{"formula": "CdGeTeO6", "sg": "P312", "xc": "GGA-PBEsol", "E_f [eV atom⁻¹]": -1.3}
{"formula": "GaLuY2O", "sg": "P4/mmm", "case": "external pressure of 15 GPa", "xc": "HSE", "wavenumber of the lowest-lying optical phonon at the Brillouin zone centre (negative if imaginary) [1/cm]": 118.9}
{"formula": "ordered GaP0.75Sb0.25", "sg": "Amm2", "xc": "r²SCAN", "computed minimum direct band gap [eV]": 0.460}
{"formula": "Rb2AuI", "sg": "Cmcm", "xc": "r²SCAN", "wavenumber of the lowest-lying optical phonon at the Brillouin zone centre (negative if imaginary) [1/cm]": 17.97}
{"formula": "ordered CdSn0.5Si0.5Bi2", "sg": "I-42m", "xc": "HSE", "average volume per atom [A^3/atom]": 36}
{"formula": "SnPd2Ti", "sg": "I4/mmm", "xc": "GGA-PBEsol", "lattice constant a [Å]": 4.250, "unit cell dimension c [Å]": 7.160, "ρ [g/cm3]": 9.745, "mean nearest-neighbor separation [Å]": 2.778, "experiment": "a = 4.588, c = 6.045 Å (polycrystal, low-temperature powder XRD)"}
{"formula": "AlHf4N4", "sg": "I4/m", "case": "at 8 GPa", "xc": "HSE", "electronic DOS in a window of about ±0.2 eV centered on the Fermi energy [states/eV per atom]": 0.330}
{"formula": "Zr2HfC2", "sg": "R-3m", "case": "at the lattice parameters of HfTi2C2", "xc": "GGA-PBEsol", "intrinsic resistivity at 300 K [μΩ cm]": 15}
{"formula": "FeGe3Se2Te2", "sg": "Cm", "xc": "GGA-PBEsol", "remark": "not the ground state", "ρ [g/cm3]": 6.484, "mean nearest-neighbor separation [Å]": 2.704, "lattice constant a [Å]": 13.11, "lattice constant b [Å]": 3.967, "unit cell dimension c [Å]": 6.876, "lattice angle β of the conventional cell [deg]": 100.3}
{"formula": "InCuGeO4", "sg": "I-4", "xc": "GGA-PBEsol", "remark": "without LO-TO splitting", "top zone-centre optical mode [1/cm]": 695}
{"formula": "Be2Cd2HgS5", "sg": "R3m", "xc": "r²SCAN", "hole eff. mass (directional harmonic avg.) [m₀]": 0.462}
{"formula": "InMnCo2", "sg": "Fm-3m", "xc": "GGA-PBEsol", "electronic DOS in a window of about ±0.2 eV centered on the Fermi energy [states/eV per atom]": 0.823, "average Fermi velocity [10⁵ m/s]": 1.981, "degree of spin polarisation around EF [%]": 33.23, "isotropic shear modulus μ (Hill approximation) [GPa]": 71.15, "Hill-averaged Young's modulus [GPa]": 188.8, "C11 [GPa]": 229.0}
{"formula": "CrB-type TaB", "case": "(001) plane strained biaxially by +1.6%, remaining dimensions unchanged", "xc": "LDA", "electronic DOS in a window of about ±0.2 eV centered on the Fermi energy [states/eV per atom]": 0.223, "average Fermi velocity [10⁵ m/s]": 6.409, "E_strain [meV per atom]": 12.46, "average in-plane stress (tensile positive) [GPa]": 11.03}
{"formula": "FeLa3Sb", "sg": "P4mm", "xc": "HSEsol", "electronic DOS in a window of about ±0.2 eV centered on the Fermi energy [states/eV per atom]": 0.652}
{"formula": "ordered KLi2As0.5Sb0.5", "sg": "Pmm2", "xc": "HISS", "K0 [GPa]": 20}
{"formula": "La4Se3S3", "sg": "Pmc21", "xc": "HSE", "computed bandgap [eV]": 1.5}
{"formula": "PbPdCl6", "sg": "R-3m", "xc": "r²SCAN", "average volume per atom [A^3/atom]": 29}
{"formula": "AgY2In", "sg": "P4/mmm", "xc": "vdW-DF3-opt1", "electronic DOS in a window of about ±0.2 eV centered on the Fermi energy [states/eV per atom]": 0.793, "average Fermi velocity [10⁵ m/s]": 3.222, "isotropic shear modulus μ (Hill approximation) [GPa]": 31.05, "Hill-averaged Young's modulus [GPa]": 81.30, "C11 [GPa]": 96.45, "C12 [GPa]": 51.94}
{"formula": "ordered Cd0.25Zn0.75Se0.75Te0.25", "sg": "P3m1", "xc": "SevenNet-0 (machine-learned potential)", "E_f [eV atom⁻¹]": -0.6}
{"formula": "WMnBaO6", "sg": "P312", "case": "+2% uniaxial strain parallel to [11-20]", "xc": "HSE", "unit cell dimension c [Å]": 5.711, "ρ [g/cm3]": 6.030, "mean nearest-neighbor separation [Å]": 1.987, "distance from barium to the closest atom in its first coordination shell [Å]": 2.690, "longest center-to-vertex distance in the Ba coordination polyhedron [Å]": 2.706, "mean ε_trans [%]": -0.689}
{"formula": "ordered Si0.5Ge0.5", "sg": "P4322", "xc": "Tersoff (force field)", "average volume per atom [A^3/atom]": 21}
{"formula": "CdBeSe2", "sg": "Pmc21", "xc": "OFR2", "conduction-band effective mass [m₀]": 0.16}
{"formula": "BiInNi", "sg": "P63mc", "xc": "HSE", "average volume per atom [A^3/atom]": 22}
{"formula": "Li3Lu2ScTe6", "sg": "P-31m", "xc": "r2SCAN+D3(BJ)-ATM", "ε∞ (isotropic average)": 8.546, "direction-averaged n(0)": 2.923}